First-principles data

PBEsol predicts that orthorhombic CoMnSi ([010] axis strained uniaxially by +2%) has a near-Fermi-level density of states (DOS, window half-width ≈ 0.4 eV) of 0.713 states/eV per atom, a spin polarization around the Fermi energy of -21.84 %, a highest spin moment of any atom of 2.768 μ_B, an elastic strain energy of 2.577 meV/atom and a stress along the uniaxial loading direction (positive for tension) of 3.929 GPa. Experimentally, unstrained CoMnSi (Pnma) has an ordered moment of 2.2 μB (powder, for Mn, neutron diffraction).
PBEsol gives orthorhombic CuAu<sub>7</sub> (Cmmm) a near-Fermi-level density of states (DOS, window half-width ≈ 0.2 eV) of 0.272 states/eV per atom.
N12-SX gives CuAu-ordered copper indium selenide a computed electronic band gap of 0.7 eV. Experiment gives CuInSe2 (I-42d) a band gap of 1.01 eV.
PBEsol gives tetragonal Ga<sub>2</sub>Sc<sub>3</sub>N<sub>5</sub> (I-4m2) a mean atomic volume of 13 Å³/atom.
MACE-MPA-0 (machine-learned potential) predicts that ZrFe2In (P4/mmm) has a stiffness matrix element C44 of 67.69 GPa, a Poisson's ratio from the Hill-averaged bulk and shear moduli of 0.279, a longitudinal wave speed c<sub>L</sub> in a polycrystal of 4.878 km s⁻¹, a shear sound speed (polycrystalline) of 2.700 km s⁻¹ and a θ<sub>D</sub> from the mean sound velocity of 355.5 K.
Stillinger-Weber (force field) gives rhombohedral Zn<sub>4</sub>Cd<sub>3</sub>S<sub>3</sub>Te<sub>4</sub> (R3m) a min. optical phonon freq. at Γ (imag. as negative) of 27.82 1/cm.
SOGGA predicts that tetragonal Al<sub>3</sub>PtFe<sub>2</sub> (P4/mmm) ([100] axis strained uniaxially by -2%) has a near-Fermi-level density of states (DOS, window half-width ≈ 0.2 eV) of 0.694 states/eV per atom, a spin polarization around the Fermi energy of -41.92 %, a highest spin moment of any atom of 0.287 μ_B, an elastic strain energy of 1.763 meV/atom and a stress along the uniaxial loading direction (positive for tension) of -2.611 GPa.
CHGNet 0.3.0 (machine-learned potential) gives MnZrF6 (R-3) a Hill shear modulus of 11.14 GPa, a VRH-averaged elastic modulus E of 21.61 GPa, a stiffness matrix element C11 of 21.48 GPa, a stiffness matrix element C12 of -11.33 GPa, a stiffness matrix element C13 of 5.69 GPa and a stiffness matrix element C33 of 33.65 GPa.
r²SCAN predicts that tetragonal ZnPt<sub>5</sub>Si (P4/mmm) (remark: doubtful) has a near-Fermi-level density of states (DOS, window half-width ≈ 0.2 eV) of 0.579 states/eV per atom.
PET-MAD-S 1.6 (machine-learned potential) predicts that monoclinic HgCd<sub>3</sub>Se<sub>4</sub> (Pm) ((100) in-plane biaxial strain of -3.6%) has an elastic strain energy of 19.03 meV/atom and an average in-plane normal stress (+ tensile, − compressive) of -2.964 GPa.
MS1 predicts that tetragonal BiGa<sub>2</sub>Sb (P-4m2) (P-4m2-ordered, unlike-pair fraction 33%) (remark: doubtful: it includes the strain energy of another functional's geometry) has a relative energy vs. the P-4m2 ordering with 17% heteroatomic pairs of 0.689 meV/atom.
HSE06 gives tetragonal AlGaSe<sub>2</sub> (I4/mcm) ((001) in-plane biaxial strain of +0.5%) a computed electronic band gap of 0.6 eV.
HSE06 predicts that tetragonal CuSrSBr (P4/nmm) has a calculated density of 4.630 g/cm³, a nearest-neighbor distance averaged over all atoms of 2.775 angstrom, an a-axis lattice constant of 4.712 angstrom, a lattice parameter c of 8.500 angstrom and an average nearest-neighbor distance at the 4-coordinate Br site of 3.051 angstrom.
PBEsol gives CoNi4Al5 (P3m1) (at 2 GPa) a mean atomic volume of 12 Å³/atom.
PBEsol predicts that rhombohedral MnIn<sub>3</sub>Cd<sub>2</sub>S<sub>8</sub> (R-3m) has a total magnetic moment per atom of 0.3 Bohr magnetons per atom.
PBEsol predicts that triclinic GaInB<sub>2</sub>As<sub>4</sub> (P1) ((001) in-plane biaxial strain of +1.5%) has a mean atomic volume of 19 Å³/atom.
HSE06+D3(BJ) predicts that monoclinic C<sub>20</sub>H<sub>8</sub>N<sub>2</sub>S<sub>4</sub> (P2<sub>1</sub>) (at a pressure of 1.5 GPa) has a CBM effective mass of 7.16 m₀.
SevenNet-0 (machine-learned potential) gives TaPd7 (I4/mmm) a stiffness matrix element C44 of 63.50 GPa, a Poisson's ratio from the Hill-averaged bulk and shear moduli of 0.376, a longitudinal wave speed c<sub>L</sub> in a polycrystal of 4.293 km s⁻¹, a shear sound speed (polycrystalline) of 1.911 km s⁻¹ and a θ<sub>D</sub> from the mean sound velocity of 257.2 K.
r²SCAN gives Ba2OPo (P4/nmm) a θ<sub>D</sub> from the mean sound velocity of 170.8 K.
PET-MAD-S 1.6 (machine-learned potential) gives tetragonal WCs<sub>2</sub>Cl<sub>4</sub>I<sub>2</sub> (I4/mmm) a bulk modulus B<sub>0</sub> of 12 GPa.
PBEsol gives Mn3AlB4 (Pmmm) (+2% biaxial strain in the (001) plane) a mean atomic volume of 8 Å³/atom.
r²SCAN predicts that tetragonal Ga<sub>4</sub>AuAg<sub>2</sub>Sr (I4/mmm) ([001] axis strained uniaxially by +1.2%) has an a-axis lattice constant of 6.205 angstrom, a lattice parameter c of 17.35 angstrom, a calculated density of 7.747 g/cm³, a nearest-neighbor distance averaged over all atoms of 2.735 angstrom, a smallest first-neighbour distance of strontium of 3.396 angstrom and a largest Sr–ligand distance in the first coordination shell of 3.608 angstrom.
WC gives rock-salt TiC (Fm-3m) a near-Fermi-level density of states (DOS, window half-width ≈ 0.2 eV) of 0.149 states/eV per atom.
PBEsol gives NiVO4 (P2/c) (at 6 GPa) a mean atomic volume of 9 Å³/atom.